DFT results

[PET-MAD-S 1.6 (machine-learned potential)] 6H-SiC in P6_3mc: volume = 10 Å3/atom [measured: volume 10.36 Å³/atom (6-layer polytype, diffraction)]
[r²SCAN] Sn5Li13 in P-3m1, at a pressure of 3 GPa: volume = 17 Å3/atom [measured: Sn5Li13 (P-3m1) at ambient pressure: volume 18.20 Å³/atom (diffraction)]
[PBE] SnGeSi14 in P-42m: volume = 21 Å3/atom
[SevenNet-0 (machine-learned potential)] Ag3Ni in Pm-3m: volume = 16 Å3/atom
[r²SCAN] MgSiP2 in P3m1: volume = 21 Å3/atom [measured: MgSiP2 (I-42d): volume 20.65 Å³/atom (diffraction)]
[PET-OMat-S (machine-learned potential)] CaCu5-type LaNi5 in P6/mmm: volume = 14 Å3/atom [measured: volume 14.46 Å³/atom (diffraction)]
[r²SCAN] NiTiSi4 in Amm2, at a pressure of 8 GPa: volume = 12 Å3/atom
[LDA] ordered Mo0.75W0.25S2 in Imm2, uniaxially strained by +1.5% along [100]: volume = 17 Å3/atom
[r²SCAN] LuYSi2O7 in C2: volume = 13 Å3/atom
[PET-OMat-S (machine-learned potential)] AlW3C2 in P6_3/mmc: volume = 13 Å3/atom
[rev-vdW-DF2] PdTiGe in P4/nmm: volume = 16 Å3/atom [measured: PdTiGe (P-62m): volume 15.52 Å³/atom (293 K, diffraction)]
[PBE+D3(BJ)] ordered AlAs0.5Sb0.5 in P3m1, uniaxially strained by +1% along [0001]: volume = 26 Å3/atom